DFT results

At the r2SCAN+D3(BJ)-ATM level, a neutral Se vacancy (site 1 of 5) in In6Se5S (space group Cm) (36-atom cell) shows a calculated largest eigenvalue gap in the neighborhood of the Fermi level of 0.675 eV and a calculated HOMO-LUMO energy gap ΔEHL of 0.675 eV. At the LAK level, the point defect Si_{B} (site 2 of 3) in Al2B3N5 (space group Cm, #8) (16.7% Si substitution) shows a calculated largest eigenvalue gap in the neighborhood of the Fermi level of 2.999 eV and a calculated HOMO-LUMO energy gap ΔEHL of 0.000 eV. At the HSE level, the neutral point defect V_{Si} (site 2 of 3) in SrSi2 (space group Pnma, #62) (24-atom host supercell) shows a calculated largest eigenvalue gap in the neighborhood of the Fermi level of 0.390 eV and a calculated HOMO-LUMO energy gap ΔEHL of 0.343 eV. When undoped SrSi2 (P4132) is measured, the band gap is 0.04 eV (infrared optical conductivity). At the r²SCAN level, α-LiSiNO shows a calculated largest eigenvalue gap in the neighborhood of the Fermi level of 5.942 eV and a calculated HOMO-LUMO energy gap ΔEHL of 5.942 eV. At the r²SCAN level, the neutral point defect V_{Te} in Cu3TeS3Cl (space group R3m, #160) (32-atom host supercell) shows a calculated largest eigenvalue gap in the neighborhood of the Fermi level of 0.718 eV and a calculated HOMO-LUMO energy gap ΔEHL of 0.000 eV. According to HSE06@PBE, the neutral point defect O_{i} in SnPb4S2Se3 (space group C2/m, #12) (30-atom host supercell) has a calculated largest eigenvalue gap in the neighborhood of the Fermi level of 0.438 eV and a calculated HOMO-LUMO energy gap ΔEHL of 0.438 eV. At the HSE level, a substitutional vanadium impurity at the germanium site in GeSi2N4 (space group I-42d, #122) (substitution level 1/4) (remark: doubtful) shows a calculated largest eigenvalue gap in the neighborhood of the Fermi level of 2.291 eV. At the HSE level, In2MgS4 (space group I4_1/amd, #141) shows a calculated largest eigenvalue gap in the neighborhood of the Fermi level of 2.798 eV and a calculated HOMO-LUMO energy gap ΔEHL of 2.798 eV. At the DFT-LDA level, the point defect Mg_{Al} in AlInN2 (space group P3m1, #156) (substitution level 1/9) shows a calculated largest eigenvalue gap in the neighborhood of the Fermi level of 1.062 eV and a calculated HOMO-LUMO energy gap ΔEHL of 0.000 eV. As measured, Al0.5In0.5N (alloy, wurtzite, P63mc) has an optical gap of 2.56 eV (film, sputtered on sapphire, degenerate n-type 10^20-10^21 cm-3, Burstein-Moss shifted). At the r2SCAN+D3(BJ) level, Si substituting for P in PAsO4 (space group Pnma) (1 in 8) shows a calculated largest eigenvalue gap in the neighborhood of the Fermi level of 4.594 eV and a calculated HOMO-LUMO energy gap ΔEHL of 0.833 eV. At the WC level, CdGeO3 (space group R-3c) shows a calculated largest eigenvalue gap in the neighborhood of the Fermi level of 1.122 eV and a calculated HOMO-LUMO energy gap ΔEHL of 1.122 eV. According to r2SCAN+D3(BJ), the neutral point defect Al_{Mg} in Al3GaMg2O8 (space group R-3m, #166) (28-atom host supercell) has a calculated largest eigenvalue gap in the neighborhood of the Fermi level of 4.679 eV and a calculated HOMO-LUMO energy gap ΔEHL of 0.000 eV. At the MS2 level, the neutral point defect F_{i} in Ga2SeS (space group P-6m2, #187) (32-atom host supercell) shows a calculated largest eigenvalue gap in the neighborhood of the Fermi level of 1.565 eV and a calculated HOMO-LUMO energy gap ΔEHL of 0.000 eV. According to r²SCAN, Sn2SiGeO8 (space group Immm) has a calculated largest eigenvalue gap in the neighborhood of the Fermi level of 2.280 eV and a calculated HOMO-LUMO energy gap ΔEHL of 2.280 eV. At the SCAN level, Si substituting for Al (4-fold site) in Al2CS (space group P3m1) (1 in 18) shows a calculated largest eigenvalue gap in the neighborhood of the Fermi level of 2.008 eV and a calculated HOMO-LUMO energy gap ΔEHL of 0.000 eV. At the PBE0 level, the neutral point defect B_{P} in AlBNP (space group P3m1, #156) (36-atom host supercell) (remark: doubtful) shows a calculated largest eigenvalue gap in the neighborhood of the Fermi level of 1.020 eV. At the GGA-PBE level, MgSiO3 (space group P-1) shows a calculated largest eigenvalue gap in the neighborhood of the Fermi level of 4.456 eV and a calculated HOMO-LUMO energy gap ΔEHL of 4.456 eV. In the lab, MgSiO3 (enstatite, Pbca) shows a band gap of 8.8 eV (300 K, normal-incidence specular reflectance). According to GGA-PBEsol, Ge5Si3 (space group P3m1, #156) has a calculated largest eigenvalue gap in the neighborhood of the Fermi level of 0.360 eV and a calculated HOMO-LUMO energy gap ΔEHL of 0.360 eV. According to PBE0@PBE, the neutral point defect As_{P} (site 2 of 2) in Ga3P2As (space group P3m1, #156) (24-atom host supercell) has a calculated largest eigenvalue gap in the neighborhood of the Fermi level of 2.692 eV and a calculated HOMO-LUMO energy gap ΔEHL of 2.692 eV. According to PBE+D3(BJ), Be2GeSiAs4 (space group I-4) has a calculated largest eigenvalue gap in the neighborhood of the Fermi level of 0.512 eV and a calculated HOMO-LUMO energy gap ΔEHL of 0.512 eV. At the GGA-PBE level, GaAlN2 (space group P3m1) shows a calculated largest eigenvalue gap in the neighborhood of the Fermi level of 2.556 eV and a calculated HOMO-LUMO energy gap ΔEHL of 2.556 eV. According to HSE06@PBE, a neutral Ca-on-Sr antisite (site 2 of 2) in Sr3Ca2O5 (space group C2/m) (30-atom cell) has a calculated largest eigenvalue gap in the neighborhood of the Fermi level of 5.218 eV and a calculated HOMO-LUMO energy gap ΔEHL of 5.218 eV. At the HSEsol level, Sr4Te3S (space group Pm-3m, #221) shows a calculated largest eigenvalue gap in the neighborhood of the Fermi level of 2.585 eV and a calculated HOMO-LUMO energy gap ΔEHL of 2.585 eV. At the GGA-PBE level, the point defect S_{N} in Sr2CN2Cl2 (space group C2/m, #12) (12.5% S substitution) shows a calculated largest eigenvalue gap in the neighborhood of the Fermi level of 2.121 eV and a calculated HOMO-LUMO energy gap ΔEHL of 0.894 eV.